DFT results

* SrPbSn2O6 (Imm2, no. 44): PBEsol a 5.732 angstrom, unit cell dimension b 8.050 angstrom, c lattice constant 5.795 angstrom, ρ 7.804 g/cc, avg. NN distance r_NN 2.153 angstrom
* indium gallium zinc oxide (InGaZnO4) (R3m, no. 160): r²SCAN a 3.311 angstrom, c lattice constant 25.76 angstrom, ρ 6.395 g/cc, avg. NN distance r_NN 1.981 angstrom, shortest O–neighbor distance in the first coordination shell 1.911 angstrom, distance from oxygen to the furthest atom in its first coordination sphere 2.192 angstrom; vs observed: InGaZnO4 (amorphous): density 5.9 g/cm³ (film, X-ray reflectivity)
* AlInGa2As3Sb (Amm2), +3% biaxial strain in the (001) plane: r²SCAN a 4.283 angstrom, unit cell dimension b 8.618 angstrom, c lattice constant 11.49 angstrom, ρ 4.915 g/cc, avg. NN distance r_NN 2.558 angstrom, shortest In–neighbor distance in the first coordination shell 2.620 angstrom
* Mg2CdSe2Te (Cmc2_1, no. 36): r²SCAN a 13.13 angstrom, unit cell dimension b 7.532 angstrom, c lattice constant 7.092 angstrom, ρ 4.228 g/cc, avg. NN distance r_NN 2.629 angstrom, shortest Mg–neighbor distance in the first coordination shell 2.577 angstrom
* cubic antiperovskite Sr3GeO (Pm-3m): r²SCAN a 5.045 angstrom, ρ 4.547 g/cc, avg. NN distance r_NN 2.731 angstrom, average nearest-neighbor distance around Sr (CN = 2) 2.522 angstrom
* Li2ThSnSe4 (P2/m, no. 10), (001) plane strained biaxially by -1%: r²SCAN a 6.800 angstrom, unit cell dimension b 4.180 angstrom, c lattice constant 7.397 angstrom, ρ 5.713 g/cc, avg. NN distance r_NN 2.875 angstrom, shortest Li–neighbor distance in the first coordination shell 2.838 angstrom
* Si3C (P3m1, no. 156), pressure: 6 GPa: r²SCAN a 3.347 angstrom, c lattice constant 17.43 angstrom, ρ 2.836 g/cc, avg. NN distance r_NN 2.000 angstrom, shortest C–neighbor distance in the first coordination shell 1.890 angstrom, distance from carbon to the furthest atom in its first coordination sphere 2.009 angstrom
* Zn3MoN4 (Pmn2_1, no. 31): r²SCAN a 6.499 angstrom, unit cell dimension b 5.622 angstrom, c lattice constant 5.296 angstrom, ρ 5.974 g/cc, avg. NN distance r_NN 1.922 angstrom; vs observed: a = 6.549, b = 5.673, c = 5.311 Å (295 K, diffraction, on the paper's own axes)